Task: estimate the GGA-PBE result for cubic V₄Co₄Sn₃Si (space group P4̄3m, #215).
Answer: mean atomic volume 15.5 A^3/atom

Q: What does PBE+D3(BJ) give for rhombohedral ZnBi₂Se₄ (space group R3̄m, #166)?
A: The mean atomic volume is 25.3 A^3/atom.

Q: What does LDA give for Ga6AsP3N2 (space group P1)?
A: The mean atomic volume is 16.8 A^3/atom.

Task: estimate the AM05 result for orthorhombic ZrTi₂V₂N₅ (space group Immm, #71).
Answer: mean atomic volume 9.6 A^3/atom

Q: What does SevenNet-0 (machine-learned potential) give for monoclinic Sn₃Ge₄C₃ (space group Cm, #8) (remark: doubtful: it relaxed to a cell whose proportions differ from the given one's by over 8%)?
A: The mean atomic volume is 18.6 A^3/atom.

Q: What does GGA-PBEsol give for cubic Co (space group Fd3̄m, #227)?
A: The mean atomic volume is 10.9 A^3/atom.
Measurements on Co (Fm-3m) find a volume of 11.17 Å³/atom (diffraction).

Task: estimate the GGA-PBEsol result for tetragonal LiAg₂NbS₄ (space group P4̄2m, #111).
Answer: mean atomic volume 26.2 A^3/atom

Q: What does PET-OMat-S+D3(BJ) (machine-learned potential) give for rhombohedral Zn₃CdCl₈ (space group R3̄m, #166)?
A: The mean atomic volume is 22.3 A^3/atom.